| Crystal | Space group | Case | experimental value | Method | Remark | Result |
|---|---|---|---|---|---|---|
| Ni3VTe2S2 | Cmm2 | - | - | r²SCAN+SOC | - | magnetocrystalline anisotropy energy per unit volume 0.30 MJ/m³; magnetic anisotropy energy (MAE) 0.10 meV per magnetic atom; spin contribution to the magnetization 0.16 T |
| Zr7Ir3 | P6_3mc | - | - | DFT (r2SCAN) | - | principal component of the electric field gradient at the iridium site 41.0 ×10²¹ V/m²; EFG asymmetry parameter η at the Ir site 0.25; magnitude of the Ir quadrupole coupling constant 810 MHz; highest nuclear quadrupole resonance frequency of iridium 409 MHz |
| 2D heterostructure MoSi2N4/PtSe2 | - | - | - | r²SCAN+rVV10 | - | interface dipole potential step -0.183 eV |
| monolayer WS2 on Rh(110) | - | - | - | r²SCAN+rVV10 | - | change in E_vac after adding the 2D layer 0.128 eV |
| Ag2BeGeSe4 | I-4 | Ge_Be | - | hybrid DFT (HSE06) | further charges may be stable | (2+/0) charge transition level above the VBM 0.80 eV; (2+/0) charge transition level below the CBM 0.90 eV |
| YAuGa4 | Cmcm | 197Au Mössbauer spectrum | - | DFT (r2SCAN) | - | QS(Au) 0.45 mm/s; principal component of the electric field gradient at the gold site 4.06 ×10²¹ V/m²; EFG asymmetry parameter η at the Au site 0.57 |
| Zn4P6ON12 | I-43m | at 600 K | - | DFT (r2SCAN) | - | median heat-carrier speed 4.2 km s⁻¹ |
| WRh2Ir | Ama2 | 193Ir Mössbauer spectrum | - | DFT (r2SCAN) | - | QS(Ir) -1.11 mm/s; principal component of the electric field gradient at the iridium site -7.09 ×10²¹ V/m²; EFG asymmetry parameter η at the Ir site 0.26 |
| ZnInGaTe2Se2 | C2 | - | - | r²SCAN+rVV10 | - | root-mean-square displacement of Zn along one axis at 298 K 0.124 Å; root-mean-square displacement of In along one axis at 298 K 0.115 Å; root-mean-square displacement of Ga along one axis at 298 K 0.115 Å; root-mean-square displacement of Te along one axis at 298 K 0.110 Å; root-mean-square displacement of Se along one axis at 298 K 0.113 Å |
| Sr4Y2Cu4Fe2O15 | Fmmm | - | - | r²SCAN+SOC | - | m_L(Fe) with spins along the a direction -0.001 Bohr magnetons; μ_orb of Fe (spins ∥ b) 0.013 Bohr magnetons |
| Cu7Ag | C2/m | - | - | DFT (r2SCAN) | - | absorptive part ε_2 of the complex permittivity for 633 nm light 7.7 |
| Ca2IrPdP2 | Pmc2_1 | - | - | DFT (r2SCAN) | - | principal component of the electric field gradient at the iridium site 28.5 ×10²¹ V/m²; EFG asymmetry parameter η at the Ir site 0.65; magnitude of the Ir quadrupole coupling constant 562 MHz; highest nuclear quadrupole resonance frequency of iridium 300 MHz |
| La3BCCl3 | P-1 | - | La3BCCl3 (P21/m): volume = 22.15 Å³/atom (diffraction) | DFT (r2SCAN) | - | average volume per atom 22.3 Å3/atom |
| P4/mmm TiAl(101) on R3c BiAlO3(11-20) | - | - | - | r²SCAN+rVV10 | - | interfacial dipole energy 1.11 eV |
| ZrRhPtCu | Pmmm | - | - | DFT (r2SCAN) | - | principal component of the electric field gradient at the platinum site 19.1 ×10²¹ V/m²; EFG asymmetry parameter η at the Pt site 0.53 |
| La3Ga3Ge | Imm2 | - | - | DFT (r2SCAN) | - | principal component of the electric field gradient at the germanium site -5.93 ×10²¹ V/m²; EFG asymmetry parameter η at the Ge site 0.18; magnitude of the Ge quadrupole coupling constant 28.1 MHz; highest nuclear quadrupole resonance frequency of germanium 4.67 MHz |